Simulation summary

PBE+D3 predicts that a sheet of La2TeI2 has a density of states within about 0.2 eV of the Fermi level of 0.472 states/eV per atom. DFT (r2SCAN) gives ZrWN (No. 8) a density of states within about 0.2 eV of the Fermi level of 0.318 states/eV per atom. MACE-MPA-0 (machine-learned potential) gives Zr5Bi3As (No. 193) a formation energy of -0.59 eV/atom. rev-vdW-DF2 gives CrMo3O12 (Pm) (on the lattice of WMo3O12) (remark: doubtful) a mean distance to the nearest neighbour of 1.748 Å and a mean distance from the Cr site to its 5 nearest neighbours of 1.849 Å. DFT (LDA) predicts that Hf2NTe (Pmm2) has a density of states within about 0.2 eV of the Fermi level of 0.497 states/eV per atom and a mean Fermi velocity of 3.629 10⁵ m/s. DFT (PBEsol) gives ordered ZnGe0.5Si0.5N2 (No. 7) (-3% biaxial strain parallel to (010)) a volume of 10.4 Å³/atom. DFT (r2SCAN) predicts that NiZn2O3 (No. 8) (remark: not the ground state) has a largest spin moment on one atom of 1.646 μB. MEAM (force field) gives L12 Fe3Pt (Pm-3m) (+2% uniaxial strain along [001], other dimensions held) an energy relative to the unstrained cell of 3.647 meV/atom and a uniaxial stress, positive in tension of 4.565 GPa. rev-vdW-DF2 predicts that ordered Sn0.5Ge0.5Se0.5Te0.5 (No. 160) has a lattice constant a of 4.230 Å, a lattice constant c of 21.41 Å, a density of 5.974 g/cm³ and a mean distance to the nearest neighbour of 2.874 Å. HSE06@PBE predicts that ZnO (No. 194) has a calculated smallest direct gap of 2.376 eV. When ZnO (P63mc) is measured, the band gap is 3.2 eV (300 K). DFT (PBE) predicts that KYS2 (No. 166) (-3% biaxial strain parallel to (0001)) has a volume of 25.1 Å³/atom. As measured, unstrained KYS2 (R-3m) has a volume of 25.54 Å³/atom (293 K, diffraction). DFT (LDA) predicts that ordered In0.5Ga0.5Se (No. 164) (-2.4% biaxial strain parallel to (0001)) has a hole mass (harmonic mean over directions) of 0.217 m_e, an energy relative to the unstrained cell of 10.42 meV/atom and a mean in-plane stress, positive in tension of -2.695 GPa.